Computed values

Compound & Symmetry & Functional & Result & experiment \\
\hline
Ba(ClO4)2 & #70 & r2SCAN & cell volume per atom 14 Å³ per atom & volume = 13.84 Å³/atom (298 K, diffraction) \\
K2CuF4 & Cmce & r²SCAN+U & modulus of rigidity 20 GPa; Young's modulus (Y) 53 GPa & K2CuF4 (tetragonal): shear modulus = 20.28 GPa (298 K, Hill average of single-crystal constants, Brillouin scattering) \\
Ca6SnO8 (calcium tin oxide) & #225 & HSE06 & theoretical energy gap 4.9 eV & - \\
half-Heusler MgNiSb & F-43m & r2SCAN & Fermi velocity (RMS average) 7.23 10⁵ m/s; plasma frequency along the a axis 5.93 eV; b-axis plasma energy ħω_p 5.93 eV; ωp,c 5.93 eV & - \\
Cu2CdSnTe3S & #8 & r2SCAN & bulk elastic modulus 53 GPa & - \\
Pt2In intermetallic & #141 & r2SCAN & cell volume per atom 17 Å³ per atom & - \\
Ruddlesden-Popper Sr2NdMn2O7 & - & PBEsol+DMFT at 600 K, paramagnetic, with an assumed rate for phonons & dc resistivity ρ at T = 600 K (DMFT) 822 μΩ·cm; DMFT Seebeck coefficient at 600 K -14.2 μV/K & - \\
ThNiAl & P-62m & r2SCAN & D_calc 9.10 g/cc; E_compound − E_competing phases -55 meV atom⁻¹; cohesive energy Ec 5.33 eV/atom; density of states at the Fermi level 0.37 per eV per atom & - \\